r2SCAN meta-GGA predicts that Mn3Pt7 (space group C2/m, #12) has a states at the Fermi level of 0.66 per eV per atom. r2SCAN meta-GGA predicts that copper(I) tetracyanoborate (space group P-43m, #215) has an energy of formation of 0.21 eV/atom. r2SCAN meta-GGA gives Ti3Rh2Pt2 (space group C2/m, #12) a reflectance (450 nm) of 56 %, a reflectance (550 nm) of 55 %, a reflectance (633 nm) of 54 % and a reflectance (650 nm) of 54 %. r2SCAN meta-GGA predicts that ScSb2 (space group Pnma) has a reflectance (450 nm) of 57 %, a reflectance (550 nm) of 57 %, a reflectance (633 nm) of 54 % and a reflectance (650 nm) of 54 %. r2SCAN meta-GGA gives Mg4NiIn (space group C2/c) a field gradient Vzz (Ni) of -4.18 ×10²¹ V/m², a field gradient's asymmetry (Ni) of 0.21, a quadrupole coupling size (Ni) of 16.4 MHz, a highest NQR line (Ni) of 8.24 MHz, a field gradient Vzz (In) of -4.05 ×10²¹ V/m² and a field gradient's asymmetry (In) of 0.66. r2SCAN+U+rVV10 gives KVCl5 (space group Imm2, #44) a mean electron mass of 13.00 m_e. r2SCAN+rVV10 gives Tl2PbGe2S6 (space group C2/c, #15) an energy of formation of -0.52 eV/atom. r2SCAN meta-GGA gives Nb3MnRu4 (space group Pmmm, #47) a bulk modulus of 232 GPa. r2SCAN meta-GGA predicts that K2TlYO4 (space group P2/m, #10) has a r2SCAN gap without the coupling of 1.83 eV. r2SCAN+rVV10 gives C20H36N4O10 (space group P-1, #2) an elastic constant (C45) of -3.1 GPa, an elastic constant (C46) of -2.4 GPa and an elastic constant (C56) of 10.3 GPa. r2SCAN+rVV10 gives MnZrSnSe3 (space group Cmcm, #63) a largest spin moment within a sphere of 3.63 μB. r2SCAN meta-GGA predicts that RuAsTe (space group P2_1/c, #14) has an electron mass (along b) of 0.52 m_e, an electron mass (at 31° from a) of 0.57 m_e and an electron mass (at 31° from the normal to the ab plane) of 1.9 m_e. r2SCAN meta-GGA gives Li2Tl2NpS4 (space group C2/m, #12) an electron mass (at 17° from [101]) of 2.7 m_e, an electron mass (along b) of 4.1 m_e and an electron mass (at 21° from [10−1]) of 11 m_e. r2SCAN meta-GGA gives Zr4RhPd (space group P4/mmm, #123) a states at the Fermi level per eV per atom of its element (Zr 4d) of 0.69, a states at the Fermi level per eV per atom of its element (Rh 4d) of 0.68 and a states at the Fermi level per eV per atom of its element (Pd 4d) of 0.27. r2SCAN+rVV10 gives Gd(OH)2I (space group P2_1/m, #11) an electrons per atom (filled shells, Gd 5d) of 1.2, a band centre from the valence band top (filled shells, Gd 5d) of -4.22 eV, an electrons per atom (filled shells, Gd 4f) of 7.1, a band centre from the valence band top (filled shells, Gd 4f) of -4.53 eV, an electrons per atom (filled shells, O 2p) of 4.9 and a band centre from the valence band top (filled shells, O 2p) of -4.55 eV. r2SCAN+U+rVV10 predicts that Cs4Mn3Cl10 (space group I4/mmm, #139) has a mean electron mass of 1.20 m_e. r2SCAN meta-GGA predicts that NbSnSb (space group Fmmm, #69) has a colour CIELAB (L*) of 77, a colour CIELAB (a*) of 0.00, a colour CIELAB (b*) of -1 and a colour CIELAB (C*) of 1. r2SCAN meta-GGA gives praseodymium indate perovskite a bulk modulus of 162 GPa. r2SCAN meta-GGA gives V5Mn (space group Cmmm, #65) a largest spin moment within a sphere of 2.17 μB. r2SCAN meta-GGA predicts that Hg3AsO4 (space group P21/c) has an electron mass (normal to the ab plane) of 0.19 m_e, an electron mass (along b) of 0.30 m_e and an electron mass (along a) of 0.42 m_e. r2SCAN+U predicts that Sr3Fe2O5 (space group Immm, #71) has a largest spin moment within a sphere of 3.37 μB. Measurements on it find an ordered moment of 2.76 μB (for Fe, at 1.4 K, by neutron diffraction, on a powder). HSE06 hybrid DFT predicts that K4AgBr6 (space group P4/mnc) has a sizes of the largest moments within atomic spheres (Ag) of 0.27 μB and a sizes of the largest moments within atomic spheres (Br) of 0.13 μB. r2SCAN meta-GGA predicts that Y2Cu7Zn3 (space group P2/m) has a states at the Fermi level per eV per atom of its element (Y 4d) of 1.28, a states at the Fermi level per eV per atom of its element (Cu 3d) of 0.12 and a states at the Fermi level per eV per atom of its element (Zn 3d) of 0.013. r2SCAN+SOC predicts that FrCu3O2 (space group P-3m1, #164) has a r2SCAN gap with the coupling of 1.58 eV. r2SCAN meta-GGA gives Na2Nb2MoS6 (space group R32, #155) an electron density of states mass of 2.3 m_e, an effective density of conduction states at 300 K of 8.8e+19 per cm³, a distance to the next conduction band of 0.13 eV, a hole mass of 1.1 m_e, a hole density of states mass of 1.8 m_e and an effective density of valence states at 300 K of 5.9e+19 per cm³. r2SCAN meta-GGA predicts that Ba3In2Sn2 (space group Immm, #71) has an interband ε2 (0.5 eV) of 4.8, an interband ε2 (0.75 eV) of 8.6, an interband ε2 (1 eV) of 12, an interband ε2 (1.25 eV) of 13, an interband ε2 (1.5 eV) of 13 and an interband ε2 (2 eV) of 17. r2SCAN+rVV10 predicts that NaTl2NpS4 (space group P2/m, #10) has a volume of 25.3 Å³/atom. r2SCAN+SOC predicts that CuAuIn2S4 (space group Fmm2, #42) has a valence spin splitting of 19 meV, a valence spin splitting coefficient α of 0.30 eV Å, a conduction spin splitting of 0.00 meV and a conduction spin splitting coefficient α of 0.09 eV Å. r2SCAN+rVV10 predicts that Ba3AgNbS6 (space group R-3c) has a bulk modulus of 54 GPa. r2SCAN meta-GGA gives La3Al4Si4 (space group Immm, #71) an energy of formation of -0.55 eV/atom. r2SCAN meta-GGA predicts that Cs3Rb2KF6 (space group C2/m, #12) has a field gradient Vzz (Rb) of 3.24 ×10²¹ V/m², a field gradient's asymmetry (Rb) of 0.03, a quadrupole coupling size (Rb) of 10.4 MHz, a highest NQR line (Rb) of 5.23 MHz, a field gradient Vzz (K) of 0.76 ×10²¹ V/m² and a field gradient's asymmetry (K) of 0.13. HSE06 hybrid DFT gives K4(O2)Br3 (space group C2/c, #15) a sizes of the largest moments within atomic spheres (O) of 0.31 μB.